{"formula": "HfTi6C7", "sg": "R-3m", "case": "-4.5% biaxial strain in the (0001) plane", "xc": "GGA-PBE", "mean density of states in a window of roughly ±0.4 eV centred on EF [states/eV per atom]": 0.161, "elastic strain energy [meV per atom]": 77.77, "mean in-plane normal stress in the tension-positive convention [GPa]": -27.79}
{"formula": "Hf2Zr5CN6", "sg": "Cm", "xc": "GGA-PBE", "mean density of states in a window of roughly ±0.4 eV centred on EF [states/eV per atom]": 0.288}
{"formula": "Ta-Nb-Mo-Co compound TaNb₂MoCo₈", "sg": "R3m", "case": "(0001)-plane biaxial strain: +2%", "xc": "GGA-PBEsol", "mean density of states in a window of roughly ±0.4 eV centred on EF [states/eV per atom]": 1.532, "spin polarization near EF [%]": -6.23, "largest on-site spin moment [μ_B]": 0.524, "elastic strain energy [meV per atom]": 14.38, "mean in-plane normal stress in the tension-positive convention [GPa]": 9.512}
{"formula": "MnFeNi2", "sg": "Pmmm", "case": "+2% biaxial strain in the (001) plane", "xc": "r²SCAN", "mean density of states in a window of roughly ±0.4 eV centred on EF [states/eV per atom]": 0.593, "largest on-site spin moment [μ_B]": 3.543}
{"formula": "TiHf2NbO8", "sg": "P2", "xc": "vdW-DF-cx", "remark": "doubtful: the average over energy may be far from the value at the Fermi level itself, and can even change the other way", "mean density of states in a window of roughly ±0.4 eV centred on EF [states/eV per atom]": 0.332, "spin polarization near EF [%]": 50.53}
{"formula": "cesium lead telluride (Cs₂PbTe₃)", "sg": "Cmcm", "xc": "GGA-PBEsol", "mean density of states in a window of roughly ±0.4 eV centred on EF [states/eV per atom]": 0.297}
{"formula": "hafnium tantalum niobium carbide (HfTaNbC₃)", "sg": "P3̄m1", "case": "P3̄m1 atomic arrangement with 33% mixed pairs", "xc": "LAK", "mean density of states in a window of roughly ±0.4 eV centred on EF [states/eV per atom]": 0.281}
{"formula": "Pd-Cu-In compound PdCu₇In₄", "sg": "P3̄m1", "case": "uniaxially strained by -0.5% along [112̄0]", "xc": "WC", "mean density of states in a window of roughly ±0.4 eV centred on EF [states/eV per atom]": 0.228}
{"formula": "Sc-Mn-Al compound Sc₄Mn₇Al", "sg": "P3̄m1", "xc": "r²SCAN", "mean density of states in a window of roughly ±0.4 eV centred on EF [states/eV per atom]": 1.026}
{"formula": "CGe₂Si₄Sn", "sg": "P3m1", "case": "P3m1 atomic arrangement with 31% mixed pairs", "xc": "GGA-PBE", "mean density of states in a window of roughly ±0.4 eV centred on EF [states/eV per atom]": 0.177}
{"formula": "MgZn2-type TiZn₂", "xc": "GGA-PBE", "remark": "doubtful", "mean density of states in a window of roughly ±0.4 eV centred on EF [states/eV per atom]": 1.090}
{"formula": "V-Fe compound VFe", "sg": "Cmmm", "xc": "PBE+rVV10L", "mean density of states in a window of roughly ±0.4 eV centred on EF [states/eV per atom]": 0.927, "largest on-site spin moment [μ_B]": 1.527, "lab value": "VFe (Pm-3m): ordered moment = 0.9 μB (for Fe, ordered alloy, sublattice average, slight atomic disorder, neutron diffraction)"}
{"formula": "niobium carbide (Nb₅C₆)", "sg": "P6₃/mcm", "xc": "r²SCAN", "mean density of states in a window of roughly ±0.4 eV centred on EF [states/eV per atom]": 0.300}
{"formula": "B₂GaPSb₂", "sg": "Amm2", "xc": "rVV10", "mean density of states in a window of roughly ±0.4 eV centred on EF [states/eV per atom]": 0.318}
{"formula": "tantalum aluminum carbide (Ta₃Al₃C₅)", "sg": "P6₃/mmc", "case": "uniaxially strained by +0.5% along [11̄00]", "xc": "GGA-PBEsol", "mean density of states in a window of roughly ±0.4 eV centred on EF [states/eV per atom]": 0.260, "elastic strain energy [meV per atom]": 0.211, "uniaxial tensile stress (negative in compression) [GPa]": 1.819}
{"formula": "cobalt nickel silicide (CoNi₃Si₈)", "sg": "Cmmm", "case": "uniaxially strained by -2% along [001]", "xc": "GGA-PBE", "mean density of states in a window of roughly ±0.4 eV centred on EF [states/eV per atom]": 0.216, "elastic strain energy [meV per atom]": 3.209, "uniaxial tensile stress (negative in compression) [GPa]": -3.858}
{"formula": "W-Mo-Rh-Al compound WMoRh₃Al₇", "sg": "P312", "xc": "GGA-PBEsol", "remark": "doubtful", "mean density of states in a window of roughly ±0.4 eV centred on EF [states/eV per atom]": 0.647}
{"formula": "niobium tungsten molybdenum selenide (NbWMo₂Se₈)", "sg": "P3m1", "case": "at 6 GPa", "xc": "PW91", "remark": "doubtful", "mean density of states in a window of roughly ±0.4 eV centred on EF [states/eV per atom]": 0.214}
{"formula": "rubidium silver fluoride (RbAgF₃)", "sg": "Pm3̄m", "case": "input structure: Cmmm, No. 65", "xc": "WC", "mean density of states in a window of roughly ±0.4 eV centred on EF [states/eV per atom]": 0.254}
{"formula": "T2-B₂SiW₅", "xc": "GGA-PBEsol", "mean density of states in a window of roughly ±0.4 eV centred on EF [states/eV per atom]": 0.521}
{"formula": "Hf2SSe2Te", "sg": "Cm", "case": "+1.2% uniaxial strain along [001]", "xc": "LDA", "remark": "doubtful", "mean density of states in a window of roughly ±0.4 eV centred on EF [states/eV per atom]": 0.157}
{"formula": "palladium chromium oxide (PdCrO₂)", "sg": "C2/m", "case": "uniaxially strained by +3% along [010]", "xc": "revPBE", "mean density of states in a window of roughly ±0.4 eV centred on EF [states/eV per atom]": 0.247, "largest on-site spin moment [μ_B]": 2.581, "lab value": "unstrained PdCrO2 (delafossite, R-3m): ordered moment = 2.2 μB (single crystal, for Cr, 2 K, single-crystal neutron diffraction)"}
{"formula": "ordered TiSi₀.₆₂₅Ge₀.₃₇₅", "sg": "Pm", "case": "(001)-plane biaxial strain: +1%", "xc": "GGA-PBE", "mean density of states in a window of roughly ±0.4 eV centred on EF [states/eV per atom]": 0.594}
{"formula": "ClCsKNO₈", "sg": "I4̄m2", "xc": "GGA-PBE", "remark": "doubtful: the average over energy may be far from the value at the Fermi level itself, and can even change the other way", "mean density of states in a window of roughly ±0.4 eV centred on EF [states/eV per atom]": 0.639}